{"compound": "Sc5Al2N7", "space_group": "C2/m", "system": "(001) biaxial strain, ε = -0.5%", "method": "PET-OMat-S (machine-learned potential)", "average volume per atom [Å³ per atom]": 10.7}
{"compound": "ZrTaC2", "space_group": "Pmm2", "system": "(010) biaxial strain, ε = +1%", "method": "MACE-MPA-0 (machine-learned potential)", "average volume per atom [Å³ per atom]": 12.7}
{"compound": "B2 PdCu", "method": "revPBE", "average volume per atom [Å³ per atom]": 14.1, "measured": "volume 13.34 Å³/atom (diffraction)"}
{"compound": "ordered ScGa0.5Al0.5O3", "space_group": "Cm", "system": "at 2.5 GPa", "method": "PET-OMat-S (machine-learned potential)", "average volume per atom [Å³ per atom]": 11.2}